compound & space group & system & functional & remark & calculated band gap [eV] & experimental value \\
\hline
wurtzite MgO & - & -0.8% uniaxial strain along [1-100] & PBE0@PBE & - & 5.83 & unstrained MgO (rock-salt, Fm-3m): band gap = 7.8 eV (approximate) \\
ordered In$_{0.5}$Al$_{0.5}$N & P3m1 & -2% biaxial strain in the (0001) plane & HSEsol & - & 1.82 & In0.5Al0.5N (alloy, wurtzite, P63mc): optical gap = 2.56 eV (film, sputtered on sapphire, degenerate n-type 10^20-10^21 cm-3, Burstein-Moss shifted) \\
NbCu & Pm$\bar{3}$m & - & DFT-LDA & - & 0.00 & - \\
zinc-blende AlSb & - & - & HSE06 hybrid DFT & - & 1.86 & band gap = 1.6 eV (sphalerite, 298 K) \\
Zr3TiO6Te2 & Pm & - & r2SCAN meta-GGA & - & 0.23 & - \\
ZrReSe$_{4}$ & P$\bar{6}$m2 & +2.4% uniaxial strain along [11-20] & PBE+D3(BJ) & - & 0.00 & - \\
GeBiSbS$_{4}$ & R3m & - & r²SCAN+rVV10 & - & 0.27 & - \\
cubic CaTiO$_{3}$ & - & at 1.5 GPa & LAK & - & 2.52 & CaTiO3 (Pnma) at ambient pressure: band gap = 3.3 eV (powder, diffuse reflectance) \\
Pb$_{3}$HgS$_{4}$ & R$\bar{3}$m & - & DFT (PBE) & - & 0.66 & - \\
Pb2BiVO6 & P4/mmm & at 6 GPa & HSE06 hybrid DFT & not the ground state & 0.00 & - \\
Mg$_{3}$Al$_{2}$O$_{6}$ & R3m & -1.6% biaxial strain in the (0001) plane & PBE+D3 & - & 3.65 & - \\
WZrS$_{4}$ & P222$_{1}$ & - & HSEsol & - & 0.00 & - \\
SrGa$_{2}$ & P6/mmm & - & PW91 & - & 0.00 & - \\
HP3-SiS$_{2}$ & - & - & GW (G0W0 from PBE) & - & 4.03 & - \\
BaCeO$_{3}$ & Pm$\bar{3}$m & - & r²SCAN+SOC & - & 2.30 & BaCeO3 (Pnma): optical gap = 3.1 eV (powder, onset of absorption edge, air-annealed, optical transmission) \\
GaAl3P3As & R3m & +1% uniaxial strain along [0001] & DFT (PBEsol) & - & 1.24 & - \\